Compound	Space group	Case	experimental value	Functional	Remark	Result
TlSbPBr	R3m	-	-	PBEsol	-	electronic density of states near the Fermi level (within about 0.2 eV) 0.131 states/eV per atom
trigonal CdMn3Te4	P-3m1	external pressure of 3 GPa	-	optB86b-vdW	-	net magnetization 0.59 μ_B/atom
HfSSe	P21/m	+1.6% uniaxial strain along [001], other dimensions held	-	PBE+D3(BJ)	without LO-TO splitting	ω_max(Γ) 307 cm-1
orthorhombic TaFeGe	Pnma	-	-	PBE	-	net magnetization 0.00 μ_B/atom
orthorhombic CoNiSi2	Pmm2	-1.5% [001] uniaxial strain	-	PBEsol	-	a-axis lattice constant 2.879 Å; cell length b 3.305 Å; c-axis lattice parameter 4.635 Å; calculated density 6.543 g/cm^3; average distance from each atom to its closest neighbor 2.311 Å; minimum first-shell distance around Co 2.306 Å
monoclinic PdNi3Si4	Pm	(001) in-plane biaxial strain of -0.75%	-	PBEsol	-	a-axis lattice constant 5.209 Å; cell length b 3.326 Å; c-axis lattice parameter 5.739 Å; calculated density 6.595 g/cm^3; average distance from each atom to its closest neighbor 2.294 Å; minimum first-shell distance around Pd 2.354 Å
Chevrel-phase LiMo6Se8	R-3	(0001) in-plane biaxial strain of -4.5%	-	PBEsol	-	cell volume per atom 18.7 Å³ per atom
anhydrite II (CaSO4)	-	-	-	r2SCAN	doubtful	harmonic average of the effective mass of holes over crystal directions 3.556 m_e
trigonal ordered SnS1.5Se0.5	P3m1	-	-	PBE+D3(BJ)	-	a-axis lattice constant 3.709 Å; c-axis lattice parameter 23.48 Å; calculated density 4.899 g/cm^3; average distance from each atom to its closest neighbor 2.612 Å
hexagonal MoN	P6_3/mmc	(0001) in-plane biaxial strain of +1.6%	unstrained MoN (P63mc): volume 10.01 Å³/atom (diffraction)	PBE	-	cell volume per atom 10.3 Å³ per atom
trigonal ordered WSe0.5Te1.5	P-3m1	ordered, space group P-3m1, 5% unlike pairs	-	PBE+D3(BJ)	-	ΔHf -0.17 eV/atom
monoclinic ordered PtSi0.25Ge0.75	Pm	+3% biaxial (100) strain at constant perpendicular cell length	-	r2SCAN	-	electronic density of states near the Fermi level (within about 0.2 eV) 0.288 states/eV per atom; E(ε) − E(0) 28.95 meV per atom; average in-plane stress (tensile positive) 8.867 GPa
W2Se3S	Cm	+3% biaxial strain in the (100) plane, other dimensions held	-	r2SCAN+rVV10	doubtful	electron effective mass 0.44 m_e
cubic CoTi	Pm-3m	-	-	PBE	without LO-TO splitting	ω_max(Γ) 229 cm-1
lisitsynite (KBSi2O6)	-	external pressure of 3 GPa	-	PBEsol	-	electron effective mass 0.51 m_e
hexagonal BAlN2	P-6m2	-	-	PBEsol	-	cell volume per atom 8.5 Å³ per atom
tetragonal Mg4AlNbO8	I-4	-	-	MACE-MPA-0+D3(BJ) (machine-learned potential)	-	Voigt–Reuss–Hill shear modulus 26.24 GPa; E_VRH 71.46 GPa; elastic stiffness constant C11 99.96 GPa; elastic stiffness constant C12 85.34 GPa; elastic stiffness constant C13 72.90 GPa; elastic stiffness constant C33 113.5 GPa
trigonal CuBiTe2	P3m1	-	-	PBEsol	-	a-axis lattice constant 4.310 Å; c-axis lattice parameter 7.848 Å; calculated density 6.941 g/cm^3; average distance from each atom to its closest neighbor 2.675 Å
trigonal MgCoO2	P3m1	-	-	PET-OMat-S (machine-learned potential)	not the ground state	cell volume per atom 12.3 Å³ per atom
tetragonal ordered Si0.5Ge2.5N4	I-4	+2% biaxial (001) strain at constant perpendicular cell length	-	PBE	doubtful	harmonic average of the effective mass of holes over crystal directions 1.539 m_e
rhombohedral InAlO3	R-3c	-	-	PBE	-	electron effective mass 0.28 m_e
orthorhombic MgInAlO4	Imma	uniaxial strain ∥ [001]: +2%, transverse dimensions constant	-	PBEsol	-	harmonic average of the effective mass of holes over crystal directions 1.480 m_e; E(ε) − E(0) 3.113 meV per atom; tension-positive uniaxial stress 4.825 GPa
cubic perovskite BaSnO3	-	-	band gap 3.1 eV (perovskite)	PBE	-	calculated electronic band gap 0.92 eV
rhombohedral PbPtAs2	R3m	external pressure of 4 GPa	-	PBEsol	-	cell volume per atom 24.8 Å³ per atom
monoclinic WZrS2Te2	Pm	+0.8% [010] uniaxial strain	-	PBE+D3(BJ)	-	a-axis lattice constant 6.152 Å; cell length b 3.430 Å; c-axis lattice parameter 13.47 Å; calculated density 6.994 g/cm^3; average distance from each atom to its closest neighbor 2.586 Å; minimum first-shell distance around Zr 2.477 Å
β-Sn	I4_1/amd	(001) in-plane biaxial strain of +1.5%	-	CHGNet 0.3.0 (machine-learned potential)	-	E(ε) − E(0) 1.261 meV per atom; average in-plane stress (tensile positive) 0.437 GPa
rhombohedral Ag3AlO3	R32	-	-	PBEsol	-	electronic density of states near the Fermi level (within about 0.2 eV) 0.491 states/eV per atom
MoTe2	-	sheet, +4.8% uniaxial strain along a shortest lattice vector	-	PBE0@PBE	-	calculated electronic band gap 2.21 eV
orthorhombic Rb2CuCl4	Cmce	(001) in-plane biaxial strain of -1%	-	PBEsol	-	longest Rb bond length in the first coordination shell 3.529 Å; out-of-plane strain ε⊥ for the (001) orientation 0.745 %
tetragonal ordered Zr0.5Ti0.5N	P4/mmm	(001) in-plane biaxial strain of -1.6%	-	LAK	-	electronic density of states near the Fermi level (within about 0.2 eV) 0.416 states/eV per atom; average vF 7.294 10⁵ m/s; E(ε) − E(0) 12.21 meV per atom; average in-plane stress (tensile positive) -11.03 GPa
orthorhombic YScPt2Ga10	Pmmm	-	-	PET-OMat-S (machine-learned potential)	without LO-TO splitting	ω_max(Γ) 224 cm-1
rhombohedral ordered In0.5Al0.5P0.5As0.5	R3m	-	-	PBE+D3(BJ)	-	calculated minimum direct band gap 0.993 eV